Simulation summary

Within vdW-DF-cx, tetragonal carbon disulfide (CS₂) [#136] is found to have a volume of 27 Å³ per atom.
orthorhombic InHg₂LiS₄ [#31] was studied in MACE-MPA-0+D3(BJ) (machine-learned potential), where its volume equals 24 Å³ per atom.
Within TM, Ca2CdO3 [Immm] is found to have a volume of 14 Å³ per atom.
Within r2SCAN+D3(BJ), monoclinic Hf₂WSSe₅ [#8] is found to have a volume of 23 Å³ per atom.
Within r2SCAN, trigonal Cr₅Si [#164] is found to have a volume of 11 Å³ per atom.
hexagonal chloroform (CHCl₃) [#173] (pressurized to 8 GPa) was studied in LDA, where its volume equals 14 Å³ per atom.
ErZrBi [P4/nmm] (at 3 GPa) was studied in PBEsol, where its volume equals 25 Å³ per atom.
monoclinic SnCdCu₂S₂Se₂ [#7] was studied in r2SCAN, where its volume equals 23 Å³ per atom.
Within rev-vdW-DF2, cyclododecasulfur (sulfur) (under biaxial strain of +1.5% in the (001) plane) is found to have a volume of 26 Å³ per atom. Measurements on unstrained S (Pnnm) find a volume of 26.05 Å³/atom (diffraction).
monoclinic C₂₀H₁₄S₂ [#14] (pressurized to 3 GPa) was studied in r2SCAN+D3(BJ), where its volume equals 8 Å³ per atom. Experimentally, C20H14S2 (P21/c) at ambient pressure has a volume of 10.11 Å³/atom (93 K, diffraction).
Within EAM (force field), orthorhombic Ag₂Co₃Mo₃ [#25] is found to have a volume of 15 Å³ per atom.
hexagonal AuMgBa [#189] was studied in r2SCAN, where its volume equals 29 Å³ per atom.
Within MACE-MPA-0 (machine-learned potential), PdPb4 [Ccce] is found to have a volume of 29 Å³ per atom.
triclinic Ga₂Te₂ClBr [#2] (P1̄ chemical order, 50% hetero-pairs) was studied in r2SCAN+D3(BJ), where its volume equals 32 Å³ per atom.
Within PET-OMat-S (machine-learned potential), monoclinic CoRu₅Nb₂Ta₂ [#12] is found to have a volume of 15 Å³ per atom.
tetragonal Fe₂CrCSn [#123] (under biaxial strain of +2% in the (001) plane) was studied in MACE-MPA-0 (machine-learned potential), where its volume equals 12 Å³ per atom.
Within PBEsol, Eu2In6Cd [P-3m1] is found to have a volume of 26 Å³ per atom.
Within PBEsol, Lu2Mo2C3 [C2/m] is found to have a volume of 14 Å³ per atom.
Within PBEsol, Ta6Nb6PdPt3 [R3] is found to have a volume of 17 Å³ per atom.
Within HSE06, orthorhombic SnGa₄Sb₂Te [#42] (under biaxial strain of +1.6% in the (001) plane) is found to have a volume of 30 Å³ per atom.
MnCdGe2As4 [I-4] was studied in PBEsol, where its volume equals 24 Å³ per atom.
GeSb2S4 [I-4m2] was studied in PBEsol, where its volume equals 22 Å³ per atom.
Within PET-OMAD-S (machine-learned potential), hexagonal Cd₃Ag₃Mg₂ [#187] (uniaxially strained by +0.8% along [11̄00]) is found to have a volume of 18 Å³ per atom.
Within r2SCAN, monoclinic indium oxide (In₂O₃) [#12] (pressurized to 5 GPa) is found to have a volume of 12 Å³ per atom. Experimentally, In2O3 (R-3c) at ambient pressure has a volume of 12.61 Å³/atom (diffraction).